DFT results

At the DFT (r2SCAN) level, tetragonal W5Ge3 (space group #140) (remark: doubtful: it includes the strain energy of another functional's geometry) shows a formation energy of 0.21 eV/atom. At the DFT-PBEsol level, rhombohedral LiBiCl6 (space group #148) (ε_[0001] = +2%, uniaxial) shows an energy relative to the unstrained cell of 0.586 meV/atom and a uniaxial stress, positive in tension of 0.530 GPa. According to DFT-PBEsol, HfZr3O8 (space group C222) (remark: doubtful) has a hole mass (harmonic mean over directions) of 1.152 m_e. According to PET-OMAD-S (machine-learned potential), trigonal TaW2MoN4 (space group #156) has a bulk modulus of 266 GPa. According to r2SCAN+rVV10, h-BN (space group P63/mmc) (+2.4% uniaxial strain along [11-20]) has a volume of 9.1 Å³/atom. Experimentally, unstrained BN (P63/mmc) has a volume of 9.04 Å³/atom (diffraction). At the DFT-PBE level, Ni6MnSe8 (space group Fm-3m) shows a formation energy of -0.20 eV/atom. According to DFT (LDA), rhombohedral SnHfO3 (space group #148) (-1.5% (0001) biaxial strain) has a hole mass (harmonic mean over directions) of 0.517 m_e, an energy relative to the unstrained cell of 4.675 meV/atom and a mean in-plane stress, positive in tension of -3.170 GPa. According to WC, β-Y2Si2O7 (space group #12) has a calculated band gap of 4.77 eV. At the DFT-PBEsol level, Si7C (space group C2/m) (+2.25% biaxial strain in the (001) plane) shows a volume of 17.7 Å³/atom. According to DFT-PBEsol, alpha-Ga4GeO8 (+2.25% shear deformation between [010] and [001]) has a hole mass (harmonic mean over directions) of 2.990 m_e, an energy relative to the unstrained cell of 1.458 meV/atom and a shear stress of 1.888 GPa. At the DFT-PBEsol level, a free-standing 2D crystal of GeSb2S4 (biaxial strain ε_∥ = +1%) (remark: doubtful) shows a work function of 5.15 eV. At the MACE-MPA-0 (machine-learned potential) level, tetragonal La2AlRuO6 (space group #123) shows a formation energy of -2.78 eV/atom. According to DFT-PBEsol, a free-standing 2D crystal of ZrS2 (biaxial strain ε_∥ = -1%) has an electron affinity of 5.39 eV. At the HSE06@PBE level, monoclinic Ca3Pb3Nb4S16 (space group #12) shows a calculated band gap of 2.32 eV. At the DFT-PBE level, tetragonal Ga2Al3As5 (space group #119) (+0.8% (001) biaxial strain) shows a strain normal to the (001) plane of -0.734 %. At the DFT-PBE level, antifluorite Mg2Sn (space group #225) shows a density of states within about 0.2 eV of the Fermi level of 0.080 states/eV per atom.